{"compound": "Li2MgO2", "space_group": "Ibca", "system": "(100) surface", "method": "DFT-r2SCAN", "surface energy [J/m²]": 1.45}
{"compound": "hexagonal Mo3Hf2N6", "space_group": "P63/mcm", "system": "(10-12) surface", "method": "DFT-r2SCAN", "work function [eV]": 3.67}
{"compound": "tetragonal Al6RbO2N5", "space_group": "P-4m2", "method": "r2SCAN+rVV10", "energy of formation [eV per atom]": -1.93}
{"compound": "MgCoSnO4", "space_group": "Imma", "method": "DFT-HSE06", "theoretical band gap [eV]": 3.09}
{"compound": "orthorhombic ordered Cs0.5Rb0.5Se", "space_group": "Pmc21", "method": "r2SCAN+rVV10", "energy of formation [eV per atom]": -1.14}
{"compound": "hexagonal WTeSe", "space_group": "P63mc", "method": "r2SCAN+rVV10", "bulk modulus [GPa]": 47}
{"compound": "trigonal ScCuS2", "space_group": "P3m1", "method": "r2SCANh", "theoretical least direct gap [eV]": 2.47, "density [g/cm³]": 3.94, "expt.": "smallest direct gap = 2.3 eV (optical absorption)"}
{"compound": "rhombohedral Zr8ON8", "space_group": "R3m", "method": "DFT-r2SCAN", "net moment [μB per atom]": 0.00}